WO2 (R3m) / PBE+D3(BJ) / G_Hill: 62.68 GPa / VRH-averaged elastic modulus E: 158.1 GPa / energy relative to the P63/mmc phase: -0.33 meV per atom
FeV (Pm-3m) / CHGNet 0.3.0 (machine-learned potential) / G_Hill: 29.51 GPa / VRH-averaged elastic modulus E: 84.74 GPa / second-order elastic constant C11: 258.4 GPa / second-order elastic constant C12: 200.1 GPa / second-order elastic constant C44: 29.76 GPa / ν (Hill average): 0.436; vs measured: shear modulus 65.6 GPa (ultrasonic pulse-echo)
AlGaNP (P3m1) / DFT-PBE / G_Hill: 56.83 GPa / VRH-averaged elastic modulus E: 144.6 GPa / second-order elastic constant C11: 177.5 GPa / second-order elastic constant C12: 64.52 GPa / second-order elastic constant C13: 60.35 GPa / second-order elastic constant C33: 232.4 GPa
MgPb6Se7 (R-3m) / GFN1-xTB (tight binding) / G_Hill: 33.40 GPa / VRH-averaged elastic modulus E: 88.82 GPa / second-order elastic constant C11: 124.8 GPa / second-order elastic constant C12: 59.31 GPa / second-order elastic constant C13: 74.71 GPa / second-order elastic constant C33: 116.2 GPa